DFT results

crystal	space group	case	method	volume [Å³ per atom]	experiment
SnHgCuAgTe4	I-4	uniaxial strain ε = +3% along [100]	r²SCAN	32.2	-
Bi4In2CaBa	Imma	-	r²SCAN	33.4	-
ZrHf2N2	R3m	5 GPa	PBEsol	13.5	-
AgErTe2	P-421m	4 GPa	HSE06	27.2	-
MoSc2S	R-3m	-	PBEsol	17.8	-
TaMoRu3Co3	P-4m2	-	r²SCAN	13.0	-
Ni2ZrCaSb2	R3m	-	r²SCAN	20.4	-
Ge	Pm-3n	-	OFR2	18.8	Ge (Fd-3m): volume 22.64 Å³/atom (298 K, diffraction)
bcc Al	-	2.5 GPa	SCAN	16.2	Al (Fm-3m) at ambient pressure: volume 16.41 Å³/atom (diffraction)
ZnCuAgSiSe4	I-4	-	optPBE-vdW	23.8	-
Cu2ZnSnS4	P-42c	-	MACE-MPA-0 (machine-learned potential)	20.4	Cu2ZnSnS4 (I-4): volume 20.02 Å³/atom (293 K, diffraction)
Al5Ni2Sc	Immm	-	MACE-MPA-0 (machine-learned potential)	15.7	-